VLi2KSe4 [I-42m]; WC; effective mass of electrons 0.93 m0
AlB7N8 [P3m1], (0001) biaxial strain, ε = +0.5%; PET-OMat-S (machine-learned potential); V/N 6.6 A^3/atom
Mg2HgZn2Te5 [R3m]; PET-OMAD-S (machine-learned potential); E_form -0.50 eV atom⁻¹
Cd3Se2Te [P3m1], (0001) biaxial strain, ε = +3%; DFT (r2SCAN); calculated electronic band gap 0.67 eV
Y3PS2 [Immm]; hybrid DFT (HSE06); compression modulus 96 GPa
zinc-blende cadmium selenide, uniaxial strain ε = +3% along [110]; optB86b-vdW; elastic strain energy 3.044 meV atom⁻¹; stress along the uniaxial loading direction (positive for tension) 1.122 GPa
strontium metaniobate [C2/m]; DFT (r2SCAN); V/N 14.7 A^3/atom; vs measured: SrNb2O6 (P21/c): volume 13.18 Å³/atom (diffraction)
CdMgO2 [R3m], (0001) biaxial strain, ε = +1.2%; mBJ; calculated electronic band gap 2.43 eV
AgYLaSc [P4mm]; DFT (r2SCAN) (remark: doubtful: it relaxed to a cell whose proportions differ from the given one's by over 8%); resistivity–mean free path product in the basal plane 9.254 10⁻¹⁶ Ω m²; c-axis resistivity–mean free path product 18.15 10⁻¹⁶ Ω m²
Ag4PdCa [F-43m]; DFT (r2SCAN) (remark: without LO-TO splitting); highest-frequency Γ mode without LO–TO splitting 256 cm^-1
PtCa3Sr [Pm-3m]; r²SCAN+rVV10; calculated electronic band gap 0.00 eV
HfSHBr [R3m]; optB88-vdW; V/N 17.8 A^3/atom
ZnZr5 [P-62m]; r²SCAN+rVV10; DOS near EF (about ±0.2 eV) 0.848 states/eV per atom
VCa2O3 [C2/m]; DFT (r2SCAN); compression modulus 139 GPa
Cu2Ta3 [I4/mmm]; EAM (force field); V/N 15.8 A^3/atom
manganese hexafluorotitanate [Fm-3m], uniaxial [111] strain of +2%, laterally clamped; hybrid DFT (HSE06); maximum spin magnetic moment on a single atom 4.496 μB; elastic strain energy 1.867 meV atom⁻¹; stress along the uniaxial loading direction (positive for tension) 1.891 GPa
InNaTe2 [C2]; TASK (remark: doubtful); effective mass of electrons 0.20 m0
Al4Ta2Zr [I4/mmm]; hybrid DFT (HSE06); c44 97.51 GPa; Poisson's ratio (Voigt–Reuss–Hill average) 0.216; longitudinal sound velocity vl (polycrystalline) 6.066 km/s; aggregate shear-wave velocity VS 3.652 km/s; Debye characteristic temperature from elastic data 464.1 K
SnCdK2Cl6 [R-3]; hybrid DFT (HSE06); V/N 30.0 A^3/atom
CoK2F2Br2 [C2/m], (001) biaxial strain, ε = +2%; TPSSh; calculated electronic band gap 3.17 eV
SnRh2Y [I4/mmm], [110], [001] shear strain component = +1.5%; hybrid DFT (HSE06); lowest optical phonon frequency at Γ (imaginary shown as negative) 123.4 cm^-1
Cr3Si-type RhNb3; vdW-DF3-opt1; DOS near EF (about ±0.2 eV) 0.812 states/eV per atom
H5NCl2 [Imm2]; PBEsol+D3(BJ); V/N 12.9 A^3/atom
ZnMn4Hf [F-43m]; vdW-DF2; V/N 13.8 A^3/atom